## tetragonal InGa$_5$N$_6$ [#123]
PET-MAD-S 1.6 (machine-learned potential) results
volume per atom: 10.0 Å^3/atom

## trigonal HgPbS$_2$ [#156]
DFT-PBEsol results
volume per atom: 29.6 Å^3/atom

## monoclinic ordered Ba$_{0.5}$Sr$_{0.5}$Sb$_2$O$_6$ [#10], (001) in-plane biaxial strain of -1.5%
MACE-MPA-0 (machine-learned potential) results
volume per atom: 15.5 Å^3/atom

## tetragonal Ti$_8$N$_5$ [#115], (100) in-plane biaxial strain of -0.75%
DFT-PBEsol results
volume per atom: 11.2 Å^3/atom

## monoclinic In$_3$AsSb$_2$ [#8], ordered variant in Imm2
DFT-PBE results
volume per atom: 34.1 Å^3/atom

## cubic barium tin oxide [#221], -0.5% uniaxial deformation along [001]
DFT-PBEsol results
volume per atom: 14.0 Å^3/atom
observed: unstrained BaSnO3 (Pm-3m): volume = 13.87 Å³/atom (diffraction)

## orthorhombic yttrium monoaluminate [#74], +0.75% uniaxial deformation along [001]
SevenNet-0 (machine-learned potential) results
volume per atom: 10.5 Å^3/atom
observed: unstrained YAlO3 (P63/mmc): volume = 12.34 Å³/atom (diffraction)

## rhombohedral SnSb$_2$O$_6$ [#146]
r2SCAN+rVV10 results
volume per atom: 14.5 Å^3/atom

## hexagonal Ni$_3$La$_7$ [#186]
PET-OMat-S (machine-learned potential) results
volume per atom: 28.4 Å^3/atom
observed: volume = 28.83 Å³/atom (diffraction)

## tetragonal PbInO$_2$ [#123]
DFT (r2SCAN) results
volume per atom: 16.4 Å^3/atom

## hexagonal Ga$_3$NO$_3$ [#176]
GFN1-xTB (tight binding) results
volume per atom: 14.1 Å^3/atom

## rhombohedral AlTi$_3$O$_6$ [#146]
SevenNet-l3i5 (machine-learned potential) results
volume per atom: 10.1 Å^3/atom